First-principles data

In experiments on Cs2SnGeI6 (alloy, R3m), the band gap is 1.5 eV (film, optical absorption). With PBE+D3, we obtain for Cs₂SnGeI₆ (space group P4/mmm, #123) (at 1.5 GPa) a calculated VBM–CBM gap of 0.00 eV.

With r2SCAN meta-GGA, we obtain for hafnium zirconate (HfZrO₄) (space group P-4m2, #115) (+1.6% biaxial strain in the (001) plane) a calculated VBM–CBM gap of 4.41 eV.